SrNbO₂S [P4/mmm, tetragonal] by MACE-MPA-0 (machine-learned potential) => shear modulus (Hill average) 51.99 GPa, Young's modulus (Hill average) 136.3 GPa, elastic constant C11 280.3 GPa, elastic constant C12 103.8 GPa, elastic constant C13 47.11 GPa, elastic constant C33 172.8 GPa
tetragonal germanium dioxide by MACE-MPA-0 (machine-learned potential) => shear modulus (Hill average) 129.6 GPa, Young's modulus (Hill average) 320.8 GPa, elastic constant C11 275.3 GPa, elastic constant C12 139.3 GPa, elastic constant C13 146.4 GPa, elastic constant C33 474.8 GPa; vs measured: shear modulus 150 GPa (tetragonal), Young's modulus 378 GPa (tetragonal), C11 337.2 GPa (single crystal, ultrasonics), C12 188.2 GPa (single crystal, ultrasonics), C13 187.4 GPa (rutile structure, 298 K), C33 599.4 GPa (single crystal, ultrasonics)
Mg₃Zn₂Se₅ [Immm, orthorhombic] by MACE-MPA-0 (machine-learned potential) => shear modulus (Hill average) 35.95 GPa, Young's modulus (Hill average) 91.14 GPa, Poisson's ratio (Hill average) 0.268, longitudinal speed of sound in a polycrystal 4.801 km/s, transverse speed of sound in a polycrystal 2.704 km/s, elastic Debye temperature 328.8 K
InGaPSb [R3m, rhombohedral], pressurized to 3 GPa by r²SCAN => shear modulus (Hill average) 34.34 GPa, Young's modulus (Hill average) 89.22 GPa, elastic constant C11 128.9 GPa, elastic constant C12 49.01 GPa, elastic constant C13 41.69 GPa
TaNb₅As₃P₃ [Cm, monoclinic] by PET-OMat-S (machine-learned potential) => shear modulus (Hill average) 97.42 GPa, Young's modulus (Hill average) 246.6 GPa, Poisson's ratio (Hill average) 0.266, longitudinal speed of sound in a polycrystal 6.236 km/s, transverse speed of sound in a polycrystal 3.522 km/s, elastic Debye temperature 453.8 K
w-indium nitride by PBE+D3 (remark: doubtful) => shear modulus (Hill average) 52.65 GPa, Young's modulus (Hill average) 139.0 GPa, elastic constant C11 205.2 GPa, elastic constant C12 101.1 GPa, elastic constant C13 82.02 GPa, elastic constant C33 219.3 GPa; vs measured: C12 104 GPa (298 K); InN (P63mc): C11 225 GPa (film, grazing-incidence inelastic x-ray scattering), C13 108 GPa (film, grazing-incidence inelastic x-ray scattering), C33 265 GPa (film, grazing-incidence inelastic x-ray scattering)
β-tin selenide by rev-vdW-DF2 => shear modulus (Hill average) 19.17 GPa, Young's modulus (Hill average) 48.84 GPa, energy relative to the Pnma structure 4.20 meV/atom, Poisson's ratio (Hill average) 0.274; vs measured: SnSe (Pnma): Young's modulus 26.4 GPa (ultrasonic pulse echo); SnSe (α, Pnma): shear modulus 16 GPa, Poisson's ratio 0.22
InBAsSb [Pmm2] by PET-OMat-S (machine-learned potential) (remark: doubtful: it relaxed to a cell whose proportions differ from the given one's by over 8%) => shear modulus (Hill average) 14.41 GPa, Young's modulus (Hill average) 39.98 GPa
Zn₂PbAs [Pm, monoclinic] by MACE-MPA-0 (machine-learned potential) (remark: doubtful) => shear modulus (Hill average) 5.78 GPa, Young's modulus (Hill average) 16.68 GPa, Poisson's ratio (Hill average) 0.442, longitudinal speed of sound in a polycrystal 2.661 km/s, transverse speed of sound in a polycrystal 0.861 km/s, elastic Debye temperature 104.2 K
B2 thallium chloride by GGA-PBE => shear modulus (Hill average) 8.03 GPa, Young's modulus (Hill average) 21.53 GPa, energy relative to the rocksalt structure 46.46 meV/atom, Poisson's ratio (Hill average) 0.341, longitudinal speed of sound in a polycrystal 2.219 km/s; vs measured: shear modulus 9.3 GPa, Young's modulus 24 GPa, Poisson's ratio 0.33, longitudinal speed of sound 2.271 km/s (CsCl type, 298 K, Hill average from single-crystal constants, ultrasonic pulse)
AgNi₂Sn [Pmm2, orthorhombic] by MACE-MPA-0 (machine-learned potential) => shear modulus (Hill average) 32.72 GPa, Young's modulus (Hill average) 89.88 GPa, Poisson's ratio (Hill average) 0.373, longitudinal speed of sound in a polycrystal 4.119 km/s, transverse speed of sound in a polycrystal 1.852 km/s, elastic Debye temperature 252.4 K
HgZn₃Se₄ [Cm, monoclinic] by Stillinger-Weber (force field) => shear modulus (Hill average) 27.29 GPa, Young's modulus (Hill average) 72.10 GPa, Poisson's ratio (Hill average) 0.321, longitudinal speed of sound in a polycrystal 4.098 km/s, transverse speed of sound in a polycrystal 2.104 km/s, elastic Debye temperature 243.3 K